{"formula": "AlGaIn6N6P2", "sg": "Cm", "xc": "SG4", "remark": "doubtful: it includes the strain energy of another functional's geometry", "ΔH_f [eV atom⁻¹]": -0.05}
{"formula": "Mn3Sn", "sg": "Pm-3m", "xc": "r2SCAN+SOC", "remark": "not the ground state", "density of states N(E) averaged over approximately E_F ± 0.2 eV [states/eV per atom]": 1.059, "largest single-site spin moment (m_max) [μB]": 3.746, "maximum magnitude of the site-projected orbital moment [μB]": 0.007, "experiment": "Mn3Sn (P63/mmc): ordered moment = 3 μB (for Mn, by neutron diffraction)"}
{"formula": "Cd2Zn3SSe4", "sg": "R3m", "xc": "MACE-MPA-0 (machine-learned potential)", "compression modulus [GPa]": 51}
{"formula": "CuCNTe", "sg": "P63mc", "xc": "LDA", "ΔH_f [eV atom⁻¹]": 0.37}
{"formula": "Hf3CdC", "sg": "Cmcm", "xc": "HSE06", "remark": "doubtful: it includes the strain energy of another functional's geometry", "ΔH_f [eV atom⁻¹]": -0.50}
{"formula": "OsC4O4", "sg": "Ibam", "xc": "GLLB-SC", "calculated energy band gap [eV]": 3.57}
{"formula": "Bi2PbO5", "sg": "Cmc21", "xc": "mBJ", "median of the optical transition energies [eV]": 6.647}
{"formula": "Zr5Au3", "sg": "P4/mmm", "xc": "PBEsol", "a-axis lattice constant [Å]": 3.279, "lattice constant c [Å]": 15.00, "D_calc [g/cc]": 10.78, "mean nearest-neighbour distance [Å]": 2.927}
{"formula": "HfTi3Co2Au2", "sg": "Cm", "case": "under 15 GPa", "xc": "mBEEF", "density of states N(E) averaged over approximately E_F ± 0.4 eV [states/eV per atom]": 0.742}
{"formula": "Cd2Hg2Se3S", "sg": "Pm", "xc": "PBEsol", "compression modulus [GPa]": 54}
{"formula": "MnCr3Ga4", "sg": "P4/mmm", "xc": "AM05", "magnetic moment [Bohr magnetons per atom]": 1.20}
{"formula": "CuAgC4N6", "sg": "Amm2", "case": "(001) plane strained biaxially by +1%", "xc": "PBEsol", "remark": "doubtful", "directional harmonic mean hole mass ⟨1/m_h*⟩⁻¹ [m₀]": 3.284}
{"formula": "Co2PtCu", "sg": "P4mm", "xc": "EAM (force field)", "c44 [GPa]": 86.53, "polycrystalline Poisson's ratio ν (Hill average)": 0.360, "polycrystalline longitudinal sound velocity [km/s]": 4.338, "polycrystalline transverse sound velocity [km/s]": 2.029, "Debye temperature Θ_D from the average sound velocity [K]": 296.7}
{"formula": "HfZrV2C2N2", "sg": "C2/m", "xc": "PBEsol", "remark": "doubtful", "density of states N(E) averaged over approximately E_F ± 0.4 eV [states/eV per atom]": 0.527, "spin polarisation in the vicinity of the Fermi level [%]": -0.31, "largest single-site spin moment (m_max) [μB]": 0.862}
{"formula": "C12H12N2O2", "sg": "P-1", "case": "under 3 GPa", "xc": "r2SCAN+D3(BJ)", "calculated energy band gap [eV]": 1.14}
{"formula": "HfZrIr2Co2In2", "sg": "P-4m2", "case": "(001) plane strained biaxially by -2.4%", "xc": "HSE06", "magnetic moment [Bohr magnetons per atom]": 0.25}
{"formula": "Ga2Al2NP3", "sg": "P3m1", "xc": "PBEsol", "ΔH_f [eV atom⁻¹]": -0.44}
{"formula": "Pb5TaSb3O15", "sg": "P3m1", "xc": "r²SCAN", "atomic volume [Å³ per atom]": 13.5}
{"formula": "KAlSiO4", "sg": "I-4", "case": "(001) plane strained biaxially by -1%", "xc": "HSE06", "atomic volume [Å³ per atom]": 15.3, "experiment": "unstrained KAlSiO4 (P63): volume = 14.35 Å³/atom (diffraction)"}
{"formula": "orthorhombic CsPbBr3", "case": "uniaxial strain ε = -1.6% along [010]", "xc": "LDA", "calculated energy band gap [eV]": 2.76}
{"formula": "CoIr3", "sg": "Pm-3m", "case": "+1.2% biaxial strain in the (001) plane", "xc": "r2SCAN+rVV10", "density of states N(E) averaged over approximately E_F ± 0.2 eV [states/eV per atom]": 1.397, "average electron speed at the Fermi level [10⁵ m/s]": 4.050, "strain energy per atom [meV atom⁻¹]": 6.919, "direction-averaged in-plane stress σ_ip (positive for tension) [GPa]": 6.883}
{"formula": "CaRu2S5O", "sg": "Cm", "case": "uniaxial strain ε = +2% along [100]", "xc": "r²SCAN", "longest Ca–neighbour distance in the first coordination sphere [Å]": 2.234, "average strain perpendicular to the loading direction [%]": -0.719}
{"formula": "TiIr4Cu", "sg": "F-43m", "xc": "HSE06", "remark": "doubtful: it includes the strain energy of another functional's geometry", "ΔH_f [eV atom⁻¹]": -0.02}
{"formula": "TiS", "sg": "P-6m2", "xc": "PBEsol", "density of states N(E) averaged over approximately E_F ± 0.2 eV [states/eV per atom]": 0.189, "average electron speed at the Fermi level [10⁵ m/s]": 2.224, "shear modulus (VRH average) [GPa]": 112.2, "Young's modulus (Voigt–Reuss–Hill average) [GPa]": 271.6, "c11 [GPa]": 248.8, "c12 [GPa]": 87.26}
{"formula": "Mn2CoIn", "sg": "F-43m", "xc": "LDA (VWN)", "remark": "doubtful", "density of states N(E) averaged over approximately E_F ± 0.2 eV [states/eV per atom]": 0.524, "average electron speed at the Fermi level [10⁵ m/s]": 1.714, "spin polarisation in the vicinity of the Fermi level [%]": 28.31, "largest single-site spin moment (m_max) [μB]": 2.922}
{"formula": "cubic pyrochlore Ca2Ta2O7", "case": "uniaxial strain ε = -1% along [110]", "xc": "HSE06", "calculated minimum vertical band gap [eV]": 3.758, "strain energy per atom [meV atom⁻¹]": 1.245, "longitudinal stress in uniaxial tension (+) or compression (−) [GPa]": -2.832}
{"formula": "Y4PdPtAl2", "sg": "Pmm2", "xc": "r2SCAN-L", "density of states N(E) averaged over approximately E_F ± 0.2 eV [states/eV per atom]": 0.955}
{"formula": "Zr3Rh2Cu", "sg": "P4/mmm", "xc": "r²SCAN", "D_calc [g/cc]": 8.576, "mean nearest-neighbour distance [Å]": 2.832, "a-axis lattice constant [Å]": 3.304, "lattice constant c [Å]": 9.632, "average distance from the Rh site to its 14 nearest neighbors [Å]": 3.023}
{"formula": "LaRhTl4Si2", "sg": "P4/mmm", "xc": "vdW-DF3-opt1", "ΔH_f [eV atom⁻¹]": -0.05}
{"formula": "BaPt2B2", "sg": "I4/mmm", "xc": "WC", "density of states N(E) averaged over approximately E_F ± 0.2 eV [states/eV per atom]": 0.301}
{"formula": "PdPt2Al", "sg": "P4/mmm", "xc": "SevenNet-0 (machine-learned potential)", "shear modulus (VRH average) [GPa]": 47.91, "Young's modulus (Voigt–Reuss–Hill average) [GPa]": 132.5, "c11 [GPa]": 237.8, "c12 [GPa]": 160.7, "c13 [GPa]": 167.5, "c33 [GPa]": 227.8}
{"formula": "C4H7BrINTe2", "sg": "Cc", "case": "uniaxial strain ε = -1% along [001]", "xc": "HSE06", "remark": "doubtful", "electron band mass [m₀]": 3.78}